Computed values

## Co2HfSi2 (No. 139)
DFT (PBEsol) results
volume: 13.0 Å³ per atom

## cubic rhenium(VI) oxide (No. 221), 15 GPa
DFT (PBEsol) results
lowest optical phonon at the zone centre (negative if imaginary): 359.6 cm⁻¹

## stishovite (silicon dioxide), uniaxial ε_[100] = +2%, ε⊥ = 0
PBE+D3 results
calculated smallest direct gap: 5.221 eV
measured: unstrained SiO2 (P42/mnm): optical gap = 8.75 eV (single crystal, 290 K, optical absorption threshold)

## rock-salt lanthanum monoarsenide (No. 225)
MACE-MPA-0 (machine-learned potential) results
bulk modulus: 62 GPa
measured: bulk modulus = 92 GPa

## caesium auride (No. 221), -3.6% strain applied along the [001] axis
DFT (PBEsol) results
mean electron effective mass: 0.22 electron masses

## TlScSe2 (No. 140)
DFT (PBEsol) results
remark: doubtful
static dielectric constant: 29.0

## Li2AuGe (No. 216)
rSCAN results
density of states within about 0.2 eV of the Fermi level: 0.249 states/eV per atom
mean Fermi velocity: 10.07 10⁵ m/s

## indium monobromide (No. 63)
MS2 results
mean electron effective mass: 0.21 electron masses